DFT results

EuPdAl$_{4}$ [Cmcm] | r2SCAN | mean atomic volume 18.9 Å³/atom
BaPaUO$_{6}$ [P4/nmm] | r2SCAN | mean atomic volume 17.9 Å³/atom
Ag$_{3}$SbS$_{4}$ [Cc] | r2SCAN | mean atomic volume 23.0 Å³/atom
InAlS2 [C2/m] | r2SCAN | mean atomic volume 26.5 Å³/atom
Rb$_{2}$MoO$_{4}$ [Fddd] | r2SCAN | mean atomic volume 21.8 Å³/atom; vs experiment: Rb2MoO4 (C2/m): volume 20.24 Å³/atom (diffraction)
U$_{5}$P$_{2}$S$_{3}$ [R$\bar{3}$m] | r2SCAN | mean atomic volume 22.2 Å³/atom
Na3CuFe4O8 [P1] | r2SCAN | mean atomic volume 12.8 Å³/atom
Mn$_{2}$Pt$_{5}$O$_{12}$ [P$\bar{1}$] | r2SCAN+U+rVV10 | mean atomic volume 12.3 Å³/atom
La3AlI3 [Pm-3m] | r2SCAN | mean atomic volume 38.1 Å³/atom
ordered KI$_{0.75}$Br$_{0.25}$ [Pm$\bar{3}$m] | PBE | mean atomic volume 44.4 Å³/atom
BaCdSb [Cmc2$_{1}$] | r2SCAN | mean atomic volume 34.3 Å³/atom
CuCd2ScTe4 [R3m] | r2SCAN | mean atomic volume 30.4 Å³/atom
K$_{3}$CuGe$_{4}$ [P$\bar{4}$m2] | PBE | mean atomic volume 30.9 Å³/atom
LaRhAs [I41md] | r2SCAN | mean atomic volume 22.0 Å³/atom; vs experiment: volume 21.84 Å³/atom (diffraction)
Ti$_{2}$Rh$_{2}$In [P4/mbm] | r2SCAN | mean atomic volume 16.3 Å³/atom
PdSe [P4$_{2}$/m] | r2SCAN | mean atomic volume 20.1 Å³/atom; vs experiment: PdSe (P42/mbc): volume 19.50 Å³/atom (153 K, diffraction)
cryolite-type Na$_{3}$TiF$_{6}$ | r2SCAN+U | mean atomic volume 12.6 Å³/atom
Rb$_{4}$Bi$_{5}$Se$_{10}$ [P$\bar{1}$] | r2SCAN+rVV10 | mean atomic volume 32.7 Å³/atom
Cs3AuO [P63/mmc] | r2SCAN | mean atomic volume 37.8 Å³/atom; vs experiment: volume 37.49 Å³/atom (diffraction)
Li3AlS3 [C2/m] | r2SCAN+rVV10 | mean atomic volume 17.7 Å³/atom
MgCo2Ge [Fm-3m] | r2SCAN | mean atomic volume 12.2 Å³/atom
Ti$_{5}$CuIn$_{3}$ [P6$_{3}$/mcm] | PBE | mean atomic volume 18.3 Å³/atom
Li2EuNb2O7 [I4/mmm] | r2SCAN | mean atomic volume 11.8 Å³/atom
CdMnWI$_{7}$ [C2/m] | r2SCAN+U+rVV10 | mean atomic volume 35.8 Å³/atom